vacancy-ordered double perovskite rubidium hexachlorotellurate(IV) in Fm-3m, (111)-oriented surface, 6.1 Å thick film | r²SCAN | surface energy 0.08 J m-2
AuCu5, (001)-oriented film, ~13 Å slab cut parallel to {111} of the cubic parent structure, with Ni occupying the outermost Cu sites | GGA-PBE | E_vac − EF 5.04 eV
MnFeNi2Pt4 in I4/mmm | r²SCAN | net magnetic moment μ 1.32 μB per atom
half-Heusler TiPtSn, La-on-Ti substitution (La_Ti), 1 out of 8 | GGA-PBEsol | a-axis lattice constant 6.237 angstrom | average bond length at the dopant site (4 nearest neighbors) 2.822 angstrom | volumetric strain based on volume per atom 4.093 %
AgCuO4 in Imma | PBE+D3(BJ) (remark: doubtful: it includes the strain energy of another functional's geometry) | E_f 0.33 eV atom⁻¹
Cd3HgTe4 in P-43m | PET-MAD-S 1.6 (machine-learned potential) | atomic volume 35.3 Å³ per atom
Mo3ReS5Te3 in Cm, ultrathin sheet, 1-layer slab | PBE+D3(BJ) | E_f -0.46 eV atom⁻¹
C54-titanium disilicide, Nb-on-Ti substitution (Nb_Ti), 1 out of 12 | GGA-PBEsol | average DOS within approximately ±0.4 eV of the Fermi level 0.342 states/eV per atom
La2Pt3AuSi4 in Amm2 | PET-OMat-S (machine-learned potential) | atomic volume 19.3 Å³ per atom
Cs2SnCl6 (cesium hexachlorostannate(IV)) in I4/mmm | GGA-PBEsol (remark: doubtful) | reciprocal of the direction-averaged inverse hole effective mass 1.709 m0
delta-gallium monoselenide, ultrathin sheet, 3-layer-thick film | HSE06@PBE | calculated lowest direct bandgap 1.995 eV; vs observed: GaSe (P63mc): band gap 3.5 eV (film, 1 layer, 77 K, scanning tunnelling spectroscopy)
Al4AsP2Sb in Pmm2 | GGA-PBE | compression modulus 68 GPa
orthorhombic manganese monophosphide in Pnma | GGA-PBE | a-axis lattice constant 5.186 angstrom | unit cell dimension b 3.153 angstrom | unit-cell parameter c 5.842 angstrom | mass per unit volume 5.975 g/cc | average distance from each atom to its closest neighbor 2.262 angstrom | shortest interatomic contact 2.262 angstrom; vs observed: a = 5.916 Å (orthorhombic, distorted NiAs type (Pbnm setting), single crystal, Pbnm setting, on the paper's own axes), density 5.776 g/cm³ (X-ray)
Sr2ZrSnO6 in P4/mbm, (100) surface, 8.7 Å film | r²SCAN | surface energy 1.31 J m-2
Li3Bi (trilithium bismuthide) in P6_3/mmc, neutral Li vacancy (V_Li) (11-fold site), calculated in a cell of 24 atoms | PBE+D4 | calculated gap between the highest occupied and lowest unoccupied levels 0.000 eV
ZnSiN2 (zinc silicon nitride) in R3m | PBE+D3(BJ) | C44 75.11 GPa
ZrTiTe4, sheet | GGA-PBE | E_f -0.77 eV atom⁻¹
Ge2SiC in Pmm2, P-on-C substitution (P_C), 6.25% P-doped | GGA-PBE (remark: doubtful: the cells may differ in a second way, such as a distortion that only some of them made, so their differences needn't come from the stated change) | average DOS within approximately ±0.4 eV of the Fermi level 0.209 states/eV per atom
K3Sb in P63/mmc | GGA-PBE (remark: doubtful: it includes the strain energy of another functional's geometry) | E_f -0.41 eV atom⁻¹; vs observed: formation enthalpy -188 kJ/mol (hexagonal DO18, 298 K)
Mg4Sn3SiN8 in P3m1 | GGA-PBE | mass per unit volume 4.562 g/cc | average distance from each atom to its closest neighbor 1.956 angstrom | a-axis lattice constant 6.737 angstrom | unit-cell parameter c 5.496 angstrom | mean Si NN distance 1.678 angstrom | mean Sn NN distance 2.003 angstrom
TiNbO4 in Cmmm | GGA-PBEsol | a-axis lattice constant 6.621 angstrom | unit cell dimension b 6.756 angstrom | unit-cell parameter c 2.955 angstrom | mass per unit volume 5.144 g/cc | average distance from each atom to its closest neighbor 1.983 angstrom | average bond length from Ti to its 6 closest atoms 1.976 angstrom
Ni3Fe in I4/mmm, Ga substituting for Fe, 1 in 8 | GGA-PBEsol | substitution energy E_sub -0.85 eV
NaLiS2 in C2/m | GGA-PBEsol | G_VRH 20.31 GPa | Young's modulus (Voigt–Reuss–Hill average) 49.88 GPa | νH 0.228 | longitudinal wave speed cL in a polycrystal 5.196 km/s | polycrystalline shear wave velocity 3.084 km/s
SrZrIn6 in P4/mmm | rVV10 | E_f -0.24 eV atom⁻¹